First-principles data

Calculations on triclinic C1 Co1 O5 (space group P1) with r²SCAN+U+rVV10 yield a hole effective mass along the b axis of 1.7 m₀, a valence-band hole effective mass at an angle of 2° to a of 5.0 m₀ and a hole effective mass at 2 degrees from the direction perpendicular to the ab plane of 45 m₀.
With r²SCAN + SOC, we obtain for hexagonal Cr1 Ni5 (space group P-62m) a chromium orbital moment m_orb for S ∥ c of -0.008 Bohr magnetons and an orbital magnetic moment of chromium with spins along the a axis of 0.004 Bohr magnetons.
With HSE06 hybrid DFT, we obtain for tetragonal F8 Rb3 Zr1 (space group I-42m) a magnitude of the largest F magnetic moment within atomic spheres of 0.23 Bohr magnetons.
With r²SCAN with HSE06 band edges, we obtain for a substitutional Ho impurity at the Na site in O3-NaRhO2 (in the growth that favours it most) (remark: further charges may be stable) a defect formation energy ΔHD,q (q = +2, EF = EV) of -0.46 eV.
With r²SCAN+U, we obtain for triclinic F2 Mn1 O8 P2 V1 (space group P-1) an rms atomic displacement of manganese per Cartesian direction at 0 K of 0.040 Å, an rms atomic displacement of vanadium per Cartesian direction at 0 K of 0.039 Å, an rms atomic displacement of phosphorus per Cartesian direction at 0 K of 0.040 Å, an rms atomic displacement of oxygen per Cartesian direction at 0 K of 0.058 Å and an rms atomic displacement of fluorine per Cartesian direction at 0 K of 0.062 Å.
With r²SCAN with HSE06 band edges, we obtain for a substitutional Ti impurity at the Ta site in monoclinic TbTaO4 (terbium tantalate) (space group C2/c) (in the growth that favours it most) a defect formation energy ΔHD,q (q = +2, EF = EV) of 0.13 eV.
Calculations on tetragonal Ag1 Au1 In1 (space group P4/nmm) with r2SCAN meta-GGA yield an EFG tensor eigenvalue Vzz for Au of -12.6 ×10²¹ V/m², a (Vxx − Vyy)/Vzz at the Au site of 0.00, an Au quadrupolar coupling magnitude of 167 MHz and a maximum gold nuclear quadrupole resonance (NQR) frequency of 83.3 MHz.
Calculations on tetragonal Cr2 Fe1 Rh9 (space group P4/mmm) with r²SCAN + SOC yield a chromium orbital moment m_orb for S ∥ c of 0.008 Bohr magnetons, an iron orbital moment m_orb for S ∥ c of 0.061 Bohr magnetons, an orbital magnetic moment of chromium with spins along the a axis of 0.004 Bohr magnetons and an orbital magnetic moment of iron with spins along the a axis of 0.063 Bohr magnetons.
Calculations on trigonal Cl8 Mn2 Na1 Tl3 (space group P-3m1) with r²SCAN + SOC yield a Mn orbital magnetic moment (spin quantization axis along [0.50 1 −0.95]) of 0.005 Bohr magnetons and an orbital magnetic moment of manganese with spins along the a axis of 0.006 Bohr magnetons.
Calculations on a substitutional N impurity at the O site adjacent to a substitutional Ca impurity at the Zr site in monoclinic zirconia with r2SCAN meta-GGA (remark: the host may rearrange around Ca_Zr–N_O(0)) yield a transition level ε(0/3-) measured from the VBM of 1.69 eV.
With r²SCAN+rVV10, we obtain for the C40-type TaSi2(0001)/TiN(001) interface a Young's contact angle of 44 °.
Calculations on cubic Ag1 Ca1 Ni4 (space group F-43m) with r2SCAN meta-GGA yield a Dsw of 412 meV Å² and an exchange constant A of 3.7 pJ/m.
Calculations on AgNbO(SeO3)2 (space group Cmcm) with GW (G₀W₀@r²SCAN) yield a theoretical minimum direct band gap of 3.69 eV, a theoretical SOC-corrected band gap of 3.65 eV and a theoretical direct gap Eg,dir with spin-orbit coupling included of 3.65 eV. As measured, it has a band gap of 3.12 eV (powder, 295 K, diffuse reflectance).
With r²SCAN with HSE06 band edges, we obtain for the Ta vacancy in monoclinic lanthanum tantalate (space group P21/c) (remark: further charges may be stable) a transition level ε(3+/0) measured from the VBM of 1.38 eV and a transition level ε(3+/0) measured down from the CBM of 3.64 eV.
Calculations on the neutral Hf vacancy in cubic Al16 Hf6 Rh7 (space group Fm-3m) (Hf-rich) with r2SCAN meta-GGA yield a ΔEf without atomic relaxation of 3.61 eV.
With G₀W₀@r²SCAN, we obtain for monoclinic Ti3O5(OH)2 (hydrogen trititanate) (space group C2/m) (on the r2SCAN+rVV10 structure) a theoretical minimum direct band gap of 5.06 eV. In experiments on Ti3O5(OH)2 (layered trititanate, C2/m), the band gap is 3.65 eV (nanostructure, UV-vis diffuse reflectance).